DFT results

Compound & Space group & Case & measured & Theory & Remark & Result \\
\hline
cubic gold & Im$\bar{3}$m & - & Au (Fm-3m): volume = 16.96 Å³/atom (diffraction) & PET-MAD-S 1.6 (machine-learned potential) & - & V/N 17.8 Å³/atom \\
AuInS2 & - & sheet & - & PW91 & doubtful & DOS within ~0.2 eV of E$_F$ 0.125 states/eV per atom \\
monoclinic TaNbO$_5$ & P2/m & - & - & PBEsol & - & formation energy from the elements -2.77 eV atom⁻¹ \\
tetragonal barium iron tantalate & P4/mmm & spins antiparallel between neighbouring (110) planes & - & PBE & - & ρ$_{calc}$ 7.258 g/cc; average nearest-neighbor distance 2.166 angstrom \\
dhcp Al & P63/mmc & started as P63/mmc & Al (Fm-3m): Young's modulus = 69 GPa (wire); Al (fcc, Fm-3m): shear modulus = 25 GPa (298 K) & PBE+D3(BJ)-ATM & - & DOS within ~0.2 eV of E$_F$ 0.397 states/eV per atom; mean magnitude of the group velocity on the Fermi surface 13.05 10⁵ m/s; shear modulus (VRH average) 34.00 GPa; E$_{VRH}$ 90.03 GPa; C11 136.0 GPa; C12 61.63 GPa \\
Ni2InSb & P21 & at 6 GPa & - & MACE-MPA-0 (machine-learned potential) & - & V/N 15.8 Å³/atom \\
tetragonal AlSiGeNbO$_8$ & I$\bar{4}$m2 & - & - & revTPSS & doubtful: it includes the strain energy of another functional's geometry & formation energy from the elements -2.29 eV atom⁻¹ \\
FeTaSe4 & Cmmm & - & - & PET-OMat-S (machine-learned potential) & not the ground state; without LO-TO splitting & highest Γ-point phonon frequency 258 cm-1 \\